Relaxed structures from a DFT study of Cd on Hf's site in HfSiO4 (I41/amd)

They can include metastable forms and reference structures, such as a clean host or a free molecule. Learned potentials proposed many of the starting structures, and made any amorphous part.

A periodic cell (CdHf41O168Si42), relaxed in r2SCAN:
252
Lattice="-13.1625 0 5.9708 -6.5812 -13.1625 0 3.2906 3.2906 14.927" pbc="T T T"
Si -3.289 -4.943 0.747
O -6.551 -10.467 1.116
O -6.595 -12.842 1.195
O -9.882 -12.732 1.823
O -3.344 -6.159 1.84
O -3.291 -3.724 1.826
Si -6.585 -11.599 2.246
Si -6.591 -4.919 2.214
Hf -3.292 -1.64 2.233
O -1.226 -1.68 2.651
O -5.366 -1.624 2.656
O -5.289 -8.221 2.756
O -7.905 -8.224 2.868
O -11.965 -11.501 3.327
O -7.803 -11.538 3.33
O -7.801 -4.94 3.309
O -5.38 -4.932 3.311
Hf -9.881 -11.507 3.732
Hf -9.876 -4.941 3.727
Hf -3.31 -4.918 3.73
Si -6.585 -1.64 3.732
Si -6.572 -8.225 3.763
O -9.873 -2.863 4.141
O -3.306 -2.858 4.139
O -3.299 -0.424 4.139
O -9.941 -9.456 4.173
O -9.939 -6.994 4.172
O -3.239 -7.004 4.194
O -13.235 -9.43 4.83
O -6.545 -9.447 4.848
O -13.243 -7.03 4.817
O -6.585 -2.859 4.81
O -6.593 -0.426 4.815
O -0.009 -0.441 4.803
O -6.548 -7.007 4.853
Hf -13.18 -11.525 5.226
Hf -6.591 -11.513 5.227
Si -9.902 -8.226 5.226
Hf -13.169 -4.941 5.213
Hf -6.588 -4.94 5.222
Si -9.873 -1.647 5.221
Si -3.3 -1.639 5.217
O -17.665 -11.525 5.616
O -15.248 -11.482 5.647
O -11.11 -11.521 5.648
O -8.67 -11.514 5.638
O -11.101 -4.934 5.643
O -8.66 -4.936 5.634
O -4.51 -4.933 5.628
O -2.075 -4.923 5.632
O -11.126 -8.226 6.311
O -8.682 -8.225 6.305
O -4.498 -8.226 6.329
O -11.087 -1.658 6.302
O -8.657 -1.642 6.304
O -4.514 -1.638 6.3
O -2.082 -1.644 6.292
O -15.606 -8.204 6.353
Si -16.472 -11.489 6.721
Si -9.886 -11.515 6.716
Hf -13.165 -8.235 6.705
Hf -6.587 -8.223 6.723
Si -9.877 -4.936 6.712
Si -3.294 -4.933 6.706
Hf -13.166 -1.684 6.707
Hf -6.585 -1.647 6.718
O -13.194 -10.293 7.135
O -6.596 -10.294 7.139
O -13.188 -6.181 7.125
O -6.577 -6.146 7.148
O -13.172 -3.75 7.118
O -6.574 -3.717 7.137
O -6.592 0.432 7.129
O -0.004 0.439 7.116
O -16.525 -10.27 7.808
O -9.884 -10.299 7.797
O -9.877 -6.153 7.791
O -3.297 -6.149 7.791
O -9.869 -3.72 7.793
O -3.302 -3.716 7.785
O -9.879 0.448 7.794
O -3.3 0.433 7.8
Si -13.177 -11.517 8.21
Si -6.589 -11.515 8.206
Hf -9.87 -8.226 8.211
Hf -3.295 -8.233 8.225
Si -13.175 -4.96 8.201
Si -6.575 -4.929 8.222
Hf -9.875 -1.642 8.201
Hf -3.293 -1.639 8.201
Hf -16.441 -8.215 8.356
O -14.37 -8.235 8.6
O -11.949 -8.237 8.611
O -7.804 -8.213 8.624
O -5.372 -8.227 8.623
O -11.942 -1.675 8.622
O -7.796 -1.638 8.625
O -5.363 -1.65 8.619
O -1.222 -1.607 8.59
O -18.539 -11.566 9.312
O -14.394 -11.519 9.288
O -11.957 -11.511 9.286
O -14.394 -4.952 9.277
O -11.954 -4.953 9.272
O -7.793 -4.928 9.298
O -5.36 -4.929 9.313
O -1.225 1.64 9.286
O 1.212 1.65 9.282
Hf -16.472 -11.529 9.71
Si -13.155 -8.236 9.695
Si -6.586 -8.215 9.703
Hf -9.87 -4.935 9.69
Hf -3.283 -4.935 9.665
Si -13.166 -1.658 9.691
Si -6.576 -1.646 9.701
Si -0.003 -1.615 9.663
Hf -3.297 1.644 9.7
O -9.874 -9.444 10.112
O -9.876 -7.011 10.107
O -3.332 -7.018 10.123
O -9.865 -2.863 10.107
O -3.248 -2.865 10.103
O -9.866 -0.431 10.104
O -3.326 -0.433 10.126
O -16.399 -9.447 10.166
O -13.173 -9.45 10.774
O -6.603 -9.436 10.774
O -13.171 -7.018 10.765
O -6.568 -6.998 10.782
O -13.166 -2.872 10.769
O -6.573 -2.859 10.783
O -6.553 -0.434 10.788
O 0.009 -0.41 10.759
Si -3.305 -8.253 11.193
Si -16.436 -8.226 11.242
Si -9.871 -8.225 11.189
Hf -13.166 -4.938 11.168
Hf -6.582 -4.927 11.213
Si -3.276 -1.659 11.195
Si -9.866 -1.647 11.185
Hf -6.587 1.641 11.194
Hf 0 1.666 11.186
O -2.027 -5.065 11.485
O -17.669 -11.52 11.608
O -15.235 -11.536 11.61
O -11.092 -4.933 11.579
O -8.66 -4.937 11.601
O 2.073 1.643 11.597
O -4.511 1.651 11.608
O -2.077 1.65 11.604
O -4.458 -4.816 11.671
O -4.53 -8.297 12.254
O -15.222 -8.225 12.309
O -11.091 -8.231 12.261
O -8.657 -8.217 12.27
O -4.461 -1.75 12.321
O -11.086 -1.637 12.256
O -8.651 -1.641 12.267
O -2.051 -1.594 12.256
Si -3.181 -5.113 12.611
Hf 0.015 -1.595 12.643
Hf -13.155 -8.233 12.687
Hf -6.579 -8.221 12.689
Si -9.886 -4.932 12.671
Hf -6.579 -1.652 12.691
Hf -13.164 -1.634 12.661
Si -9.872 1.641 12.686
Si -3.292 1.667 12.682
O -13.165 -10.307 13.094
O -6.595 -10.291 13.096
O -13.153 -6.154 13.064
O -6.593 -6.143 13.09
O -13.153 -3.709 13.066
O -6.631 -3.719 13.091
O -6.57 0.424 13.1
O 0.009 0.451 13.087
O -3.327 -6.296 13.634
O -9.91 -6.152 13.744
O -2.629 -3.82 13.651
O -9.903 -3.711 13.743
O -16.451 -10.303 13.761
O -9.873 -10.283 13.762
O -9.873 0.426 13.765
O -3.294 0.453 13.77
Si -13.163 -4.931 14.126
Hf -3.303 -8.269 14.203
Hf -9.872 -8.211 14.173
Si -6.66 -4.932 14.181
Hf -9.872 -1.646 14.167
Hf -3.261 -1.559 14.219
Si -6.58 1.643 14.178
Si -0.004 1.658 14.177
O -14.379 -8.225 14.599
O -11.948 -8.237 14.577
O -7.81 -8.211 14.596
O -5.385 -8.243 14.587
O -1.635 -4.437 14.6
O -7.797 -1.651 14.587
O -11.947 -1.618 14.561
O -5.367 -1.642 14.583
O -1.19 -1.603 14.567
O -14.381 -4.932 15.19
O -11.956 -4.936 15.216
O -7.904 -4.949 15.22
O -5.524 -4.886 15.303
O -7.798 1.642 15.254
O 1.209 1.635 15.256
O -5.363 1.654 15.256
O -1.222 1.655 15.254
Si -13.156 -8.237 15.667
Si -6.592 -8.22 15.676
Hf -9.89 -4.936 15.662
Si -6.581 -1.648 15.671
Hf -9.873 1.641 15.663
Hf -3.293 1.686 15.681
Cd -3.445 -5.033 15.81
O -3.303 -2.75 15.981
O -16.453 -9.452 16.065
O -9.879 -9.425 16.09
O -9.891 -7.005 16.078
O -9.891 -2.862 16.075
O -9.862 -0.431 16.074
O -3.284 -0.362 16.1
O -13.153 -9.45 16.748
O -13.138 -7.015 16.731
O -13.178 -2.847 16.677
O -6.577 -0.423 16.743
O -6.598 -7.011 16.765
O -6.614 -2.848 16.768
Hf -13.135 -4.928 17.059
Si -9.886 -8.211 17.169
Hf -6.587 -4.928 17.179
Si -9.868 -1.645 17.152
Hf -6.582 1.643 17.163
O -11.092 -4.97 17.543
O -8.671 -4.933 17.591
O -8.656 1.635 17.571
O -4.511 1.661 17.581
O -15.232 -8.274 18.216
O -8.663 -1.658 18.244
O -11.087 -1.625 18.227
O -11.102 -8.219 18.25
Si -9.899 -4.945 18.646
Si -9.874 1.631 18.648
Hf -13.181 -8.231 18.652
O -13.024 -3.668 18.905
O -13.223 -6.127 19.028
O -6.579 2.862 19.07
O -9.878 0.408 19.722
O -9.872 2.831 19.741
Si -13.239 -4.832 19.975
O -11.942 -1.666 20.566

A periodic cell (CdHf41O168Si42, charge +1, atomic moments summing to 0.9 μB), relaxed in r2SCAN:
252
Lattice="-13.1625 0 5.9708 -6.5812 -13.1625 0 3.2906 3.2906 14.927" pbc="T T T"
O -4.406 -8.25 0.387
Si -3.32 -4.923 0.745
O -6.56 -10.595 1.117
O 0.004 0.239 1.216
O -9.851 -12.729 1.814
O -3.268 -6.146 1.812
O -3.331 -3.708 1.825
Hf -3.264 -1.629 2.223
Si -6.575 -11.696 2.27
O -5.354 -1.466 2.573
Si -6.585 -4.241 2.729
O -1.224 -1.714 2.667
O -5.289 -8.221 2.84
O -7.883 -8.224 2.857
O -7.793 -11.593 3.342
O -11.954 -11.543 3.326
O -7.831 -5.089 3.279
O -5.338 -5.09 3.275
Si -6.576 -1.55 3.623
Hf -9.863 -11.513 3.731
Hf -9.889 -4.954 3.731
Hf -3.282 -4.957 3.726
Si -6.578 -8.256 3.793
O -6.581 -3.133 4.096
O -9.814 -2.864 4.126
O -3.356 -2.867 4.134
O -3.301 -0.434 4.146
O -9.921 -9.461 4.172
O -9.921 -7 4.174
O -3.244 -6.998 4.169
O -13.136 -9.453 4.793
O -13.133 -7.007 4.814
O -0.008 -0.463 4.812
O -6.574 -9.485 4.866
O -6.579 -7.064 4.918
O -6.577 -0.574 4.888
Hf -13.161 -11.491 5.221
Hf -6.582 -11.542 5.235
Si -9.876 -8.233 5.231
Hf -13.169 -4.955 5.23
Si -9.837 -1.66 5.222
Si -3.323 -1.655 5.218
Hf -6.587 -5.102 5.303
O -17.648 -11.558 5.618
O -15.219 -11.521 5.647
O -11.104 -11.536 5.64
O -8.662 -11.513 5.639
O -11.09 -4.913 5.639
O -8.648 -4.934 5.646
O -4.526 -4.935 5.648
O -2.084 -4.911 5.641
O -15.159 -8.229 6.267
O -11.08 -8.226 6.327
O -8.654 -8.231 6.311
O -4.5 -8.224 6.316
O -11.056 -1.681 6.3
O -8.605 -1.69 6.293
O -4.552 -1.683 6.297
O -2.106 -1.655 6.302
Si -16.449 -11.529 6.718
Si -9.88 -11.512 6.709
Hf -13.148 -8.219 6.729
Si -9.876 -4.927 6.717
Si -3.298 -4.923 6.717
Hf -13.151 -1.722 6.697
Hf -6.579 -8.278 6.757
Hf -6.584 -1.559 6.845
O -6.585 -3.688 7.045
O -13.152 -10.29 7.119
O -13.164 -6.162 7.134
O -13.172 -3.756 7.122
O -0.008 0.412 7.133
O -6.58 -10.322 7.154
O -6.588 -6.136 7.175
O -6.587 0.46 7.154
O -16.453 -10.323 7.81
O -9.875 -10.3 7.798
O -9.87 -6.141 7.795
O -3.3 -6.133 7.804
O -9.867 -3.714 7.801
O -3.298 -3.706 7.8
O -9.858 0.406 7.785
O -3.306 0.428 7.778
Si -13.165 -11.474 8.225
Hf -16.469 -8.228 8.209
Hf -9.874 -8.211 8.207
Hf -3.285 -8.221 8.206
Si -13.167 -4.955 8.218
Si -6.588 -4.87 8.202
Hf -9.892 -1.65 8.222
Hf -3.276 -1.63 8.199
Si -0.001 1.621 8.219
O -14.375 -8.228 8.618
O -11.94 -8.214 8.641
O -7.795 -8.224 8.627
O -5.362 -8.225 8.631
O -11.94 -1.712 8.637
O -1.221 -1.645 8.621
O -7.793 -1.633 8.65
O -5.369 -1.613 8.653
O -18.524 -11.604 9.317
O -14.38 -11.497 9.297
O -11.946 -11.494 9.292
O -14.382 -4.931 9.293
O -11.949 -4.936 9.289
O -7.8 -4.862 9.282
O -5.37 -4.858 9.272
O -1.219 1.633 9.291
O 1.217 1.635 9.295
Hf -16.457 -11.51 9.71
Hf -9.872 -11.48 9.68
Si -13.17 -8.213 9.705
Si -6.58 -8.211 9.709
Hf -9.883 -4.918 9.697
Hf -3.295 -4.919 9.674
Si -13.165 -1.682 9.706
Si -6.584 -1.618 9.742
Si -0.003 -1.639 9.702
O -16.417 -9.457 10.143
O -9.864 -9.413 10.117
O -9.858 -6.979 10.107
O -3.296 -6.991 10.129
O -9.867 -2.85 10.126
O -3.302 -2.835 10.132
O -9.871 -0.425 10.114
O -3.277 -0.39 10.078
O -13.166 -9.425 10.789
O -6.588 -9.428 10.784
O -13.176 -6.997 10.785
O -6.577 -6.979 10.769
O -13.166 -2.881 10.801
O -6.567 -2.831 10.812
O -6.603 -0.396 10.796
O -0.001 -0.422 10.78
Hf -13.175 -11.485 11.2
Si -16.444 -8.227 11.201
Si -9.868 -8.187 11.19
Si -3.291 -8.23 11.19
Hf -13.169 -4.937 11.206
Hf -6.607 -4.917 11.201
Si -9.879 -1.63 11.201
Si -3.3 -1.585 11.163
Hf 0.009 1.661 11.19
O -17.671 -11.524 11.62
O -15.235 -11.521 11.617
O -11.096 -4.909 11.601
O -8.662 -4.906 11.612
O -4.519 -4.934 11.585
O -2.069 -4.928 11.608
O 2.079 1.646 11.601
O -4.511 1.705 11.598
O -2.07 1.702 11.596
O -4.515 -1.482 12.248
O -4.513 -8.252 12.258
O -15.235 -8.215 12.294
O -11.089 -8.178 12.264
O -8.651 -8.173 12.271
O -11.093 -1.628 12.281
O -8.659 -1.623 12.281
O -2.096 -1.548 12.268
Si -3.302 -5.107 12.616
Si -3.29 1.79 12.647
Si -16.453 -11.51 12.691
Hf -13.164 -8.205 12.689
Hf -6.575 -8.208 12.692
Si -9.887 -4.888 12.683
Hf -13.167 -1.654 12.68
Hf -6.607 -1.62 12.695
Hf 0.014 -1.635 12.68
O -13.171 -10.278 13.098
O -6.574 -10.29 13.092
O -13.168 -6.135 13.107
O -6.58 -6.123 13.092
O -13.169 -3.71 13.113
O -6.572 -3.695 13.102
O -6.572 0.449 13.107
O -0.002 0.439 13.085
O -3.424 -3.558 13.484
O -9.871 -10.185 13.743
O -3.298 -6.233 13.699
O -16.452 -10.294 13.769
O -9.903 -6.099 13.765
O -9.891 -3.673 13.757
O -9.867 0.441 13.777
O -3.287 0.6 13.772
Hf -3.309 -1.351 14.067
Hf -3.285 -8.292 14.186
Hf -9.871 -8.128 14.172
Si -13.17 -4.923 14.192
Si -6.611 -4.914 14.193
Hf -9.873 -1.622 14.191
Si -6.583 1.67 14.176
Si 0.008 1.655 14.167
O -14.38 -8.205 14.6
O -11.947 -8.195 14.591
O -7.798 -8.185 14.596
O -5.37 -8.247 14.576
O -11.948 -1.64 14.598
O -7.76 -1.616 14.588
O -5.302 -1.631 14.619
O -1.265 -1.575 14.597
O -3.077 -3.377 14.795
O -7.868 -4.922 15.221
O -5.353 1.681 15.234
O -1.22 1.671 15.228
O -14.39 -4.921 15.265
O -11.959 -4.912 15.276
O -5.463 -4.886 15.316
O 1.218 1.621 15.254
O -7.792 1.66 15.263
Hf -3.284 1.809 15.634
Si -13.162 -8.205 15.674
Si -6.573 -8.212 15.671
Hf -9.878 -4.891 15.68
Si -6.549 -1.631 15.681
Hf -9.871 1.659 15.667
Cd -3.328 -5.241 15.884
O -9.871 -9.35 16.046
O -16.448 -9.436 16.072
O -9.887 -6.949 16.109
O -9.871 -2.831 16.083
O -9.868 -0.411 16.091
O -3.295 -0.377 16.154
O -6.533 -0.403 16.746
O -13.166 -9.425 16.75
O -13.157 -6.994 16.758
O -6.579 -7.011 16.767
O -13.185 -2.847 16.765
O -6.628 -2.839 16.762
Si -9.873 -8.174 17.17
Hf -13.144 -4.929 17.178
Hf -6.57 -4.921 17.168
Si -9.872 -1.625 17.169
Hf -6.593 1.67 17.155
O -4.508 1.831 17.501
O -11.091 -4.899 17.601
O -8.657 -4.916 17.567
O -8.649 1.639 17.576
O -15.23 -8.252 18.232
O -11.093 -1.649 18.244
O -11.08 -8.241 18.259
O -8.662 -1.624 18.25
Si -9.868 1.625 18.649
Hf -13.17 -8.226 18.663
Si -9.855 -4.928 18.659
O -13.142 -6.147 19.067
O -13.193 -3.708 19.088
O -6.562 2.854 19.075
O -9.873 0.4 19.719
O -9.863 2.824 19.738
Si -13.122 -4.939 20.166
O -11.979 -1.635 20.553

A periodic cell (CdHf15O64Si16, charge +1, net moment 1 μB), relaxed in HSE06 with forces of up to 0.26 eV/Å left:
96
Lattice="6.5812 -6.5812 5.9708 6.5812 6.5812 5.9708 -6.5812 -6.5812 5.9708" pbc="T T T"
O -1.224 -1.519 2.613
O 1.219 -1.529 2.611
Si -0.002 -1.587 3.652
Hf 3.276 1.644 3.738
O -0.005 -3.164 4.115
O 3.254 -2.858 4.141
O 3.304 -0.437 4.156
O 0.007 -0.575 4.879
Si 3.245 -1.656 5.241
Hf 0 -5.09 5.307
O -4.487 -4.94 5.649
O -2.06 -4.928 5.669
O 2.061 -4.938 5.669
O 4.491 -4.937 5.656
O 2.116 1.644 5.655
O 4.581 1.617 5.674
O 1.978 -1.719 6.255
O 4.395 -1.604 6.357
Si -3.288 -4.928 6.733
Si 3.287 -4.93 6.736
Si 3.333 1.636 6.732
Hf 6.578 5.016 6.705
Hf 0.003 -1.562 6.828
O 0.012 -3.688 7.025
Cd 6.546 -1.874 6.962
O 6.581 -6.206 7.16
O -0.013 -6.133 7.207
O 6.597 -3.907 7.158
O 6.577 2.86 7.211
O -3.261 -6.144 7.809
O 3.263 -6.142 7.816
O -3.316 -3.735 7.828
O 3.307 -3.731 7.824
O 3.244 0.432 7.806
O 3.35 2.859 7.794
Hf -3.303 -8.226 8.207
Hf 3.296 -8.224 8.211
Si -0.005 -4.838 8.178
Hf 3.323 -1.641 8.222
Si 6.583 -5.034 8.268
O -1.225 -8.259 8.615
O 1.217 -8.241 8.635
O -1.218 -1.581 8.645
O 1.211 -1.583 8.649
Si 6.579 2.315 8.717
O 5.288 -1.634 8.836
O 7.859 -1.627 8.82
O 5.378 -5.021 9.349
O 1.19 -4.805 9.277
O -1.21 -4.743 9.259
O 5.342 1.467 9.261
O 7.822 1.477 9.262
O 7.785 -5.028 9.351
Si -0.012 -8.409 9.627
Hf 3.301 -4.937 9.716
Si -0.005 -1.503 9.699
Hf 3.28 1.627 9.716
Hf 9.883 1.625 9.719
Si 6.58 -1.668 9.772
O 3.339 -9.44 10.099
O 3.267 -7.018 10.143
O 3.249 -2.876 10.145
O 3.249 -0.429 10.15
O 9.904 -0.429 10.148
O 9.902 -2.879 10.155
O -0.126 -6.839 10.468
O -0.006 -9.457 10.769
O 6.586 -2.9 10.836
O 0 -2.698 10.798
O -0.003 -0.342 10.797
O 6.582 -0.488 10.898
Hf -0.015 -4.629 11.086
Si 3.345 -8.25 11.213
Hf 6.586 -4.945 11.232
Si 3.284 -1.653 11.202
Si 9.871 -1.65 11.204
Hf 0.003 -11.48 11.252
O 2.024 -4.905 11.627
O 4.48 -4.935 11.629
O 0.197 -6.693 11.726
O 4.622 -8.306 12.215
O 2.201 -8.245 12.332
O 2.071 -1.652 12.277
O 4.497 -1.655 12.281
O 11.087 -1.65 12.276
O 8.662 -1.649 12.292
Si 3.257 -4.936 12.699
Hf 6.579 -1.673 12.698
O 6.587 -6.105 13.124
O 6.586 -3.713 13.13
O 3.321 -6.153 13.762
O 3.242 -3.724 13.774
Hf 3.245 -8.227 14.187
Si 6.583 -4.907 14.219
O 5.362 -4.911 15.267
O 7.799 -4.903 15.272

A periodic cell (CdHf15O64Si16), relaxed in HSE06 with forces of up to 0.10 eV/Å left:
96
Lattice="6.5812 -6.5812 5.9708 6.5812 6.5812 5.9708 -6.5812 -6.5812 5.9708" pbc="T T T"
O -1.19 -1.704 2.635
O 1.232 -1.664 2.71
Si -0.017 -1.667 3.742
Hf 3.289 1.627 3.75
O 3.29 -2.841 4.141
O 3.247 -0.43 4.148
O -0.096 -2.862 4.839
O -0.103 -0.458 4.822
Hf -0.009 -4.952 5.226
Si 3.201 -1.639 5.233
O -4.492 -4.922 5.64
O 2.067 -4.869 5.632
O 4.493 -4.918 5.628
O 4.511 1.621 5.637
O -2.079 -4.913 5.653
O 2.084 1.639 5.657
O 1.944 -1.663 6.254
O 4.333 -1.589 6.35
Si -3.293 -4.908 6.729
Si 3.285 -4.898 6.702
Hf -0.04 -1.66 6.713
Si 3.304 1.633 6.724
Hf 6.624 4.926 6.736
Cd 6.409 -1.744 6.857
O 6.566 0.507 7.046
O 0.05 -6.153 7.136
O 6.635 -3.864 7.101
O 6.603 2.882 7.145
O 6.58 -6.233 7.183
O -0.071 -3.727 7.165
O 3.279 -6.13 7.739
O -3.272 -6.126 7.805
O -3.324 -3.699 7.819
O 3.29 -3.703 7.803
O 3.263 0.441 7.82
O 3.335 2.856 7.781
Hf 3.35 -8.217 8.132
Hf -3.27 -8.21 8.241
Si 0.011 -4.954 8.224
Si 6.6 -4.992 8.226
Hf 3.298 -1.622 8.237
Si 6.573 1.631 8.195
O 1.276 -8.367 8.523
O 1.209 -1.656 8.611
O -1.203 -1.646 8.628
O -1.151 -8.1 8.7
O 7.879 -1.66 8.728
O 5.28 -1.649 8.843
O -1.17 -5.051 9.343
O 7.799 -4.99 9.324
O 1.234 -4.899 9.282
O 5.385 -4.916 9.299
O 5.365 1.623 9.287
O 7.779 1.647 9.288
Si 0.12 -8.404 9.635
Hf 3.313 -4.876 9.679
Si 6.608 -1.656 9.733
Si 0.023 -1.649 9.703
Hf 3.278 1.645 9.706
Hf 9.868 1.671 9.705
O 3.44 -6.96 9.969
O 3.238 -9.409 10.088
O 9.958 -2.866 10.155
O 3.26 -2.843 10.161
O 3.254 -0.409 10.164
O 9.928 -0.419 10.153
O -0.046 -9.576 10.657
O 0.687 -7.133 10.685
O 0.014 -2.865 10.781
O 6.633 -2.869 10.824
O 0.027 -0.457 10.791
O 6.631 -0.437 10.814
Si 3.209 -8.119 11.031
Hf -0.002 -11.546 11.222
Hf 0.037 -4.88 11.24
Hf 6.578 -4.943 11.21
Si 3.31 -1.627 11.226
Si 9.921 -1.641 11.209
O 1.642 -7.739 11.601
O 2.104 -4.904 11.603
O 4.508 -4.95 11.625
O 8.699 -1.644 12.247
O 4.133 -8.204 12.329
O 2.111 -1.64 12.322
O 4.53 -1.633 12.302
O 11.13 -1.642 12.273
Si 3.297 -4.935 12.701
Hf 6.616 -1.653 12.669
O 6.562 -6.174 13.092
O 6.544 -3.74 13.129
O 3.225 -6.152 13.777
O 3.322 -3.718 13.777
Si 6.567 -4.972 14.186
Hf 3.308 -8.209 14.321
O 5.345 -5.02 15.241
O 7.793 -4.977 15.243

A periodic cell (CdHf15O64Si16, charge -2), relaxed in HSE06 with forces of up to 0.16 eV/Å left:
96
Lattice="6.5812 -6.5812 5.9708 6.5812 6.5812 5.9708 -6.5812 -6.5812 5.9708" pbc="T T T"
O -1.221 -1.646 2.668
O 1.222 -1.646 2.669
Si 0 -1.646 3.731
Hf 3.295 1.647 3.728
O 3.287 -2.858 4.138
O 3.287 -0.435 4.138
O 0.001 -2.868 4.793
O 0 -0.425 4.794
Hf -0.001 -4.938 5.226
Si 3.263 -1.646 5.227
O -4.494 -4.943 5.632
O -2.075 -4.932 5.648
O 2.076 -4.932 5.646
O 4.494 -4.943 5.631
O 2.076 1.639 5.646
O 4.494 1.65 5.631
O 2.015 -1.646 6.26
O 4.403 -1.646 6.343
Si -3.293 -4.934 6.717
Si 3.293 -4.934 6.716
Hf -0.001 -1.646 6.722
Cd 6.582 -1.646 6.716
Si 3.293 1.642 6.716
Hf 6.583 4.935 6.71
O 0.001 -6.143 7.145
O 6.582 -3.824 7.09
O 0.001 -3.726 7.123
O 6.581 0.532 7.09
O 6.581 -6.212 7.172
O 6.581 2.92 7.173
O -3.296 -6.153 7.785
O 3.296 -6.151 7.786
O -3.285 -3.733 7.801
O 3.285 -3.734 7.801
O 3.285 0.441 7.802
O 3.296 2.859 7.786
Hf -3.288 -8.227 8.206
Hf 3.289 -8.227 8.21
Si 6.582 -4.964 8.207
Si 0 -4.927 8.214
Hf 3.329 -1.646 8.198
Si 6.582 1.672 8.207
O -1.218 -8.228 8.583
O 1.219 -8.228 8.582
O -1.215 -1.646 8.625
O 1.215 -1.647 8.625
O 5.286 -1.646 8.796
O 7.878 -1.646 8.796
O -1.226 -4.898 9.267
O 1.227 -4.898 9.266
O 5.369 -4.941 9.294
O 7.794 -4.941 9.295
O 5.369 1.648 9.294
O 7.793 1.648 9.295
Si 0 -8.228 9.675
Hf 3.287 -4.934 9.704
Si 0 -1.646 9.702
Si 6.582 -1.646 9.728
Hf 3.287 1.641 9.704
Hf 9.876 1.642 9.699
O 3.295 -9.44 10.109
O 3.295 -7.015 10.109
O 3.253 -2.873 10.137
O 9.911 -2.872 10.137
O 3.253 -0.42 10.137
O 9.911 -0.42 10.137
O 0 -9.523 10.608
O 0 -6.932 10.607
O 0 -2.861 10.779
O 6.582 -2.864 10.821
O 0 -0.431 10.779
O 6.582 -0.429 10.821
Hf 0.001 -11.479 11.206
Si 3.319 -8.227 11.197
Hf 0.002 -4.976 11.206
Hf 6.58 -4.936 11.196
Si 3.28 -1.646 11.189
Si 9.883 -1.646 11.19
O 2.087 -4.931 11.603
O 4.506 -4.942 11.618
O 4.567 -8.227 12.23
O 2.178 -8.227 12.312
O 2.08 -1.646 12.28
O 4.497 -1.646 12.258
O 8.666 -1.646 12.259
O 11.083 -1.646 12.282
Si 3.288 -4.94 12.688
Hf 6.58 -1.646 12.689
O 6.582 -6.148 13.094
O 6.582 -3.731 13.115
O 3.296 -6.141 13.772
O 3.285 -3.721 13.756
Hf 3.253 -8.227 14.165
Si 6.581 -4.947 14.185
O 5.355 -4.975 15.237
O 7.808 -4.975 15.237

A periodic cell (CdHf15O64Si16, charge -1, net moment 1 μB), relaxed in HSE06 with forces of up to 0.18 eV/Å left:
96
Lattice="6.5812 -6.5812 5.9708 6.5812 6.5812 5.9708 -6.5812 -6.5812 5.9708" pbc="T T T"
O -1.216 -1.648 2.668
O 1.21 -1.649 2.67
Si -0.004 -1.652 3.742
Hf 3.278 1.646 3.738
O 3.288 -2.855 4.135
O 3.281 -0.436 4.136
O -0.004 -2.875 4.8
O -0.004 -0.432 4.805
Hf 0.003 -4.944 5.218
Si 3.258 -1.647 5.227
O -4.489 -4.937 5.64
O -2.068 -4.937 5.641
O 2.075 -4.928 5.643
O 4.498 -4.938 5.636
O 2.078 1.64 5.645
O 4.499 1.661 5.635
O 2.014 -1.654 6.264
O 4.409 -1.633 6.336
Si -3.281 -4.937 6.717
Si 3.292 -4.933 6.716
Hf -0.004 -1.648 6.73
Si 3.293 1.647 6.718
Hf 6.579 4.955 6.724
Cd 6.571 -1.66 6.764
O 6.591 0.534 7.043
O 0.016 -6.159 7.143
O 6.587 -3.826 7.092
O -0.009 -3.734 7.149
O 6.585 -6.205 7.173
O 6.585 2.915 7.162
O -3.287 -6.153 7.79
O 3.292 -6.151 7.786
O -3.257 -3.739 7.809
O 3.28 -3.733 7.804
O 3.278 0.444 7.801
O 3.297 2.863 7.788
Hf -3.319 -8.229 8.199
Hf 3.307 -8.226 8.2
Si 6.584 -4.961 8.213
Si 0.023 -4.95 8.214
Hf 3.324 -1.643 8.196
Si 6.586 1.654 8.195
O -1.229 -8.241 8.566
O 1.223 -8.234 8.574
O -1.218 -1.637 8.628
O 1.215 -1.638 8.627
O 5.288 -1.645 8.79
O 7.875 -1.65 8.79
O -1.189 -4.991 9.306
O 1.225 -4.922 9.296
O 5.375 -4.944 9.298
O 7.795 -4.945 9.297
O 5.373 1.632 9.277
O 7.796 1.634 9.28
Si -0.008 -8.306 9.603
Hf 3.302 -4.929 9.703
Si 6.582 -1.652 9.725
Si -0.001 -1.619 9.694
Hf 3.292 1.64 9.7
Hf 9.879 1.64 9.704
O 3.294 -9.437 10.108
O 3.29 -7.016 10.104
O 3.245 -2.871 10.136
O 9.924 -2.874 10.133
O 3.246 -0.419 10.133
O 9.915 -0.422 10.133
O -0.115 -6.935 10.537
O 0.012 -9.474 10.658
O 6.582 -2.87 10.815
O -0.006 -2.835 10.777
O 0.001 -0.419 10.783
O 6.584 -0.432 10.814
Hf 0.004 -11.507 11.228
Si 3.315 -8.225 11.195
Hf 0.01 -4.857 11.241
Hf 6.581 -4.942 11.203
Si 3.277 -1.644 11.187
Si 9.888 -1.647 11.186
O 2.087 -4.931 11.608
O 4.507 -4.941 11.616
O 4.555 -8.233 12.238
O 2.157 -8.203 12.298
O 2.072 -1.645 12.279
O 4.494 -1.644 12.255
O 8.67 -1.65 12.254
O 11.091 -1.645 12.279
Hf 6.585 -1.652 12.644
Si 3.295 -4.938 12.69
O 6.582 -6.146 13.105
O 6.584 -3.725 13.119
O 3.31 -6.137 13.775
O 3.286 -3.72 13.757
Hf 3.255 -8.223 14.166
Si 6.585 -4.942 14.189
O 5.368 -4.94 15.256
O 7.803 -4.945 15.255
